First-principles data

- trigonal ordered MoS0.5Se1.5 [P-3m1], neutral sulfur on the molybdenum site (next to 3 S and 3 Se), simulation box of 36 atoms: optB88-vdW net spin magnetization integrated over the cell 0.098 μ_B, largest local spin magnetic moment μ_spin 0.017 μ_B
- ThCr2Si2-type Co2LaP2, (101) facet, 7.1 Å thick: PBEsol computed VBM–CBM gap 0.00 eV; vs experiment: bulk Co2LaP2 (I4/mmm): band gap = 0 eV (a metal, no gap)
- orthorhombic Mo2NbS8W [Pmm2], bromine incorporated on the sulfur sublattice (next to 1 Mo and 2 Nb), 1-in-16 replacement: rev-vdW-DF2 substitution energy E_sub -0.11 eV
- CaMg3H8 [Immm], neutral Mg vacancy (site 1 of 2), 24-atom cell: r2SCAN average nearest-neighbor outward relaxation at the defect site 0.397 Å, maximum change in position of a host atom 0.880 Å
- In3GaPSb3 [Pmm2], Sn substituting for Ga, 1 in 4: PBEsol cell parameter a 4.444 Å, lattice constant b 4.472 Å, c-axis lattice parameter 12.57 Å, average of the 4 shortest interatomic distances from the doping site 2.844 Å, change in cell volume per atom 1.989 %
- B1 ClNa: LAK atomic volume 22.0 Å^3/atom; vs experiment: volume = 22.43 Å³/atom (298 K, diffraction)
- Cu [Fm-3m], (110) surface, 7.5 Å film: LDA (remark: doubtful: it includes the strain energy of another functional's geometry) surface energy 2.07 J/m^2; vs experiment: Cu (Fm-3m): mean surface energy = 1.65 J/m² (solid-vapor)
- cubic InN [F-43m], (110) facet, 3.6 Å thick: PBE+D3(BJ) (remark: doubtful: it includes the strain energy of another functional's geometry) surface energy 1.37 J/m^2
- ZrOSe [P4/nmm], (100) surface, 3.6 Å film: PBE ionization potential 5.63 eV
- monoclinic O2Zr, neutral vacancy on the zirconium sublattice, supercell of 24 atoms, under zirconium-rich conditions: revTPSS (remark: doubtful: it includes the strain energy of another functional's geometry) E_form 16.17 eV
- trigonal HfSeTe [P3m1]: optB88-vdW mean density of states in a window of roughly ±0.2 eV centred on EF 0.193 states/eV per atom, mean Fermi velocity ⟨vF⟩ 3.955 10⁵ m/s
- tetragonal ordered MgSn0.5Si0.5N2 [I-4]: PET-MAD-S 1.6 (machine-learned potential) (remark: without LO-TO splitting) highest phonon wavenumber at q = 0 (without LO–TO splitting) 785 cm⁻¹
- full-Heusler GeLiPd2, aluminum incorporated on the germanium sublattice, 12.5% Al doping: LDA mean density of states in a window of roughly ±0.4 eV centred on EF 0.439 states/eV per atom
- monoclinic ordered Mg0.5Zn0.5O [Cm], (010) facet, 5.0 Å thick: PBE EA 3.53 eV
- orthorhombic BaBiSbSr3 [Imm2]: LDA ΔHf -0.93 eV per atom
- orthorhombic Ag2Au2InY [Imm2]: LDA ΔHf -0.42 eV per atom
- orthorhombic HfO2 [Pca21], (100) facet, 5.2 Å thick: PBE (remark: doubtful: it includes the strain energy of another functional's geometry) surface energy 1.20 J/m^2
- AlB3N2P2 [Cm], (010) surface, 4.6 Å film: r2SCAN average nearest-neighbor distance 1.652 Å, distance between the top and bottom atomic planes of the slab 3.633 Å, shortest interatomic distance d_min 1.426 Å
- monoclinic ordered SnPtS3.5Se0.5 [Cm], two-dimensional crystal, 2-layer: LAK (remark: doubtful) EA 5.00 eV
- orthorhombic Br2Cl3Cs3IRb3 [Cmm2], selenium incorporated on the bromine sublattice, 1-in-6 replacement: HSE06 computed widest band gap in the vicinity of the Fermi level 3.080 eV, computed gap between the highest occupied and lowest unoccupied levels 1.258 eV, net spin magnetization integrated over the cell 1 μ_B, largest local spin magnetic moment μ_spin 0.759 μ_B
- trigonal Pb2Se3Sn [P-3m1], (11-20) facet, 8.5 Å thick: PBEsol average nearest-neighbor distance 2.806 Å, distance between the top and bottom atomic planes of the slab 6.321 Å, shortest interatomic distance d_min 2.748 Å
- chalcopyrite GeMgP2, bismuth incorporated on the germanium sublattice, 1-in-8 replacement: BLYP (remark: doubtful: it includes the strain energy of another functional's geometry) substitution energy E_sub 1.42 eV
- monoclinic Hf2Se6Zr [C2/m], two-dimensional crystal, 2-layer: PBE+D3(BJ) cleavage energy 0.45 J/m^2
- hcp Re, molybdenum on a lattice site, 1-in-36 replacement: LDA (remark: doubtful: it includes the strain energy of another functional's geometry) substitution energy E_sub 0.52 eV
- orthorhombic Cu2O4Zn [Fddd], neutral zinc on the copper site, 28-site supercell, all Δμ = 0 relative to the elemental phases: PBE (remark: doubtful) E_form -0.56 eV
- cubic Pd [Im-3m]: PBE mean density of states in a window of roughly ±0.4 eV centred on EF 1.290 states/eV per atom, C11 147.8 GPa, C12 172.7 GPa, C44 94.12 GPa
- ZrTi4N5 [I4/m], neutral Ti vacancy, 30-atom cell, from the pure elements: r2SCAN E_form 2.68 eV
- monoclinic ordered Mg0.25Cd0.75S [P21/m], (010) facet, 7.6 Å thick: r2SCAN (remark: doubtful: it includes the strain energy of another functional's geometry) surface energy 0.75 J/m^2
- PrCuAl3 [I4mm]: PBEsol cell parameter a 4.205 Å, c-axis lattice parameter 10.48 Å, calculated density 5.114 g/cm³, average nearest-neighbor distance 2.534 Å, shortest interatomic distance d_min 2.350 Å
- trigonal MoN2Ti [P-3m1]: PBEsol mean density of states in a window of roughly ±0.2 eV centred on EF 0.285 states/eV per atom, mean Fermi velocity ⟨vF⟩ 3.640 10⁵ m/s
- cubic HgLi3 [Fm-3m], (110) facet, 9.2 Å thick: r2SCAN (remark: doubtful: it includes the strain energy of another functional's geometry) surface energy 0.62 J/m^2
- hexagonal As3Cs6ScSe3Y2 [P-62m]: PET-OMAD-S (machine-learned potential) ΔHf -0.66 eV per atom